DFT results

formula	symmetry	case	measured	functional	remark	result
trigonal Al5GaP5As	P3m1	-	-	GFN1-xTB (tight binding)	-	V/N 21.7 Å3/atom
tetragonal UAsTe	P4/nmm	+3% (001) biaxial strain	unstrained UAsTe (P4/nmm): volume 25.36 Å³/atom (diffraction)	DFT (PBEsol)	-	V/N 24.4 Å3/atom
Sr2TeI2	R-3m	-	-	DFT-LDA	-	V/N 38.8 Å3/atom
tetragonal CuMnYP2	I-4m2	-	-	DFT (r2SCAN)	not the ground state; doubtful: it relaxed to a cell whose proportions differ from the given one's by over 8%	enthalpy of formation -0.82 eV atom⁻¹
rhombohedral PbSe	R3m	-	PbSe (rocksalt, Fm-3m): smallest direct gap 0.29 eV (300 K, direct)	hybrid DFT (HSE06)	-	calculated lowest direct bandgap 2.108 eV
Ge3SnSe2Te2	P4mm	+1.6% uniaxial strain along [110]	-	DFT (r2SCAN)	-	strain energy Es 2.585 meV/atom; uniaxial normal stress (compression negative) 2.009 GPa
SrMg2Ta2O8	R3m	-	-	hybrid DFT (HSE06)	-	V/N 14.0 Å3/atom
gamma-MoC	P-6m2	-2% [1-100] uniaxial strain	unstrained MoC (phase not stated): band gap 0 eV (a metal, no gap)	PBEsol+DMFT	-	calculated bandgap 0.00 eV
rhombohedral InAu5	R32	-	-	DFT (r2SCAN)	-	bulk modulus B0 136 GPa
tetragonal Bi3AgNi4Ca2	P-4m2	-	-	r2SCAN+rVV10	-	enthalpy of formation -0.22 eV atom⁻¹
trigonal HfSc2Ba3O9	P-3m1	-1% (0001) biaxial strain	-	DFT (PBEsol)	-	V/N 14.2 Å3/atom
trigonal Ti3NO2	P-3m1	-	-	DFT (PBEsol)	-	V/N 9.5 Å3/atom
PtCoO2	R-3m	-	-	DFT-LDA	-	D(E) averaged from about 0.2 eV below to about 0.2 eV above EF 0.141 states/eV per atom
tetragonal Mg2GeO4	I-42d	-1.5% (001) biaxial strain	Mg2GeO4 (spinel, Fd-3m): optical gap 5.1 eV (film, spectroscopic ellipsometry)	optB88-vdW	-	calculated lowest direct bandgap 3.372 eV
monoclinic C10H8I2N2Pt	C2/c	-	-	DFT-LDA	doubtful	me* 2.61 m₀
r-BN	-	6 GPa	-	r2SCAN+rVV10	-	relative change in volume ΔV/V0 -9.818 %